rhombohedral ScBiO3 [R3c, no. 161], point defect Pb_Sc, 1/6 substitution by r²SCAN → net spin moment of the cell 1 μB, largest spin moment on one atom 0.224 μB
rhombohedral GeSe, 2D sheet, 1L nanosheet by LDA (remark: doubtful) → electron affinity 3.99 eV; vs observed: GeSe (Pnma): electron affinity 4.27 eV (ionisation energy less the band gap)
cubic SrTiO3 [Pm-3m, no. 221], point defect N_O, 8.33% N doping by revPBE → net spin moment of the cell 1 μB, largest spin moment on one atom 0.589 μB
orthorhombic AlB2N3 [Imm2, no. 44] by PBE → lattice constant a 2.734 Å, lattice constant b 8.213 Å, lattice constant c 3.935 Å
V2CoNi3Sn2 [Pn-3m] by SCAN (remark: doubtful: it includes the strain energy of another functional's geometry) → energy of formation -0.14 eV/atom
cubic Y3TlZnAs4 [P-43m, no. 215] by PBE → density 4.725 g/cm³, mean distance to the nearest neighbour 2.732 Å, lattice constant a 6.648 Å, mean distance from As to its 4 nearest neighbours 2.752 Å
monoclinic NbW3S5Se3 [Cm, no. 8], point defect Se_S^× (site 2 of 5), 24-atom cell, chemical potentials of the pure elements by rev-vdW-DF2 (remark: doubtful: it includes the strain energy of another functional's geometry) → defect formation energy 0.73 eV
WGeSi, (100) surface slab, roughly 8 Å in thickness, outermost Ge sites occupied by Ti by LDA → calculated band gap 0.00 eV